Simulation summary

tetragonal intermetallic VMo<sub>5</sub>Al<sub>2</sub> (space group P-4m2) was studied in DFT-r2SCAN, where its mass per unit volume equals 8.159 g/cm^3, its mean NN distance equals 2.521 angstrom, its lattice constant a equals 4.939 angstrom, its cell length c equals 4.878 angstrom and its ⟨d<sub>NN</sub>⟩ (V site, 14-fold coordination) equals 2.858 angstrom.
monoclinic Al<sub>4</sub>AsB<sub>2</sub>N<sub>4</sub>P (space group Cm) was studied in DFT-r2SCAN, where its mass per unit volume equals 3.539 g/cm^3, its mean NN distance equals 1.788 angstrom, its lattice constant a equals 5.647 angstrom, its lattice parameter b equals 9.221 angstrom, its cell length c equals 5.646 angstrom and its conventional unit cell angle β equals 111.5 deg.
Within DFT-PBEsol, rhombohedral EuSeSnTe (space group R-3m) is found to have a mass per unit volume of 6.684 g/cm^3, a mean NN distance of 3.057 angstrom, a lattice constant a of 4.382 angstrom and a ⟨d<sub>NN</sub>⟩ (Eu site, 6-fold coordination) of 3.095 angstrom.
Ge2TeSe4S2 (space group C2) was studied in r2SCAN+rVV10, where its mass per unit volume equals 5.020 g/cm^3, its mean NN distance equals 2.511 angstrom, its lattice constant a equals 6.305 angstrom, its lattice parameter b equals 11.02 angstrom, its cell length c equals 6.223 angstrom and its conventional unit cell angle β equals 92.18 deg.
Measurements on Pt5InP (P4/mmm) find a = 3.95, c = 6.981 Å (powder, Rietveld refinement). Within DFT-r2SCAN, Pt5InP (space group P4/mmm) is found to have a mass per unit volume of 16.88 g/cm^3, a mean NN distance of 2.542 angstrom, a lattice constant a of 3.963 angstrom, a cell length c of 7.025 angstrom and a ⟨d<sub>NN</sub>⟩ (In site, 12-fold coordination) of 2.855 angstrom.
Within DFT-r2SCAN, tetragonal Cs<sub>4</sub>KF<sub>5</sub> (cesium potassium fluoride) (space group I4) is found to have a mass per unit volume of 4.335 g/cm^3, a mean NN distance of 2.811 angstrom, a lattice constant a of 9.292 angstrom, a cell length c of 5.906 angstrom and a first-shell ⟨d⟩ at the K site of 2.709 angstrom.
Within DFT-r2SCAN, rhombohedral intermetallic SrNiCuZn (space group R3m) is found to have a mass per unit volume of 5.752 g/cm^3, a mean NN distance of 2.559 angstrom, a lattice constant a of 4.187 angstrom, a cell length c of 15.70 angstrom and a ⟨d<sub>NN</sub>⟩ (Zn site, 6-fold coordination) of 2.440 angstrom.
MgHfAsP (space group P2/m) was studied in DFT-r2SCAN, where its mass per unit volume equals 6.524 g/cm^3, its mean NN distance equals 2.672 angstrom, its lattice constant a equals 6.567 angstrom, its lattice parameter b equals 3.792 angstrom, its cell length c equals 6.678 angstrom and its conventional unit cell angle β equals 109.1 deg.
tetragonal Y<sub>2</sub>ZrO<sub>3</sub> (yttrium zirconium oxide) (space group I4/mmm) was studied in DFT-r2SCAN, where its mass per unit volume equals 6.583 g/cm^3, its mean NN distance equals 2.308 angstrom, its lattice constant a equals 3.341 angstrom, its cell length c equals 14.32 angstrom and its ⟨d<sub>NN</sub>⟩ (O site, 6-fold coordination) equals 2.378 angstrom.
orthorhombic intermetallic Au<sub>4</sub>CuAl (space group Cmmm) was studied in DFT-r2SCAN, where its mass per unit volume equals 15.22 g/cm^3, its mean NN distance equals 2.682 angstrom, its lattice constant a equals 4.127 angstrom, its lattice parameter b equals 11.26 angstrom, its cell length c equals 4.123 angstrom and its ⟨d<sub>NN</sub>⟩ (Al site, 12-fold coordination) equals 2.763 angstrom.
CuGeSiP3 (space group Cm) was studied in DFT-r2SCAN, where its mass per unit volume equals 3.854 g/cm^3, its mean NN distance equals 2.249 angstrom, its lattice constant a equals 12.36 angstrom, its lattice parameter b equals 3.731 angstrom, its cell length c equals 5.319 angstrom and its conventional unit cell angle β equals 115.4 deg.
Within DFT-r2SCAN, LaScTe (space group P4/nmm) is found to have a mass per unit volume of 6.131 g/cm^3, a mean NN distance of 3.134 angstrom, a lattice constant a of 4.428 angstrom, a cell length c of 8.604 angstrom and a ⟨d<sub>NN</sub>⟩ (La site, 5-fold coordination) of 3.298 angstrom.